Calculated properties

When GeSi2O6 (C222) is calculated with HSE06@PBE, the computed band gap E_g is 6.36 eV.

We ran HSE06 on a nanosheet of Cl2InTe2Y (isotropic in-plane strain of +1.2%) and found that its computed minimum direct band gap is 2.730 eV.

We ran PBE on Te8W5 (No. 164) and found that its ΔH_f is 0.38 eV per atom.

We ran rigid-ion Morse (force field) on Mg2O4Zr (No. 74) and found that its volume is 12.0 Å³ per atom.

When BiO6RuSr2 (No. 225) is calculated with r2SCAN (remark: not the ground state), the maximum local spin moment is 2.175 μB.

When Ga2Nb3Ti3 (No. 25) is calculated with PBEsol, the ΔH_f is -0.28 eV per atom.

We ran PET-OMAD-S (machine-learned potential) on C5Si3Ta2 (No. 119) (-0.8% (001) biaxial strain) and found that its volume is 11.7 Å³ per atom.

Experiment gives Ag (Fm-3m) a volume of 17.05 Å³/atom (293 K, diffraction). We ran GFN1-xTB (tight binding) on Ag (No. 225) and found that its volume is 18.9 Å³ per atom.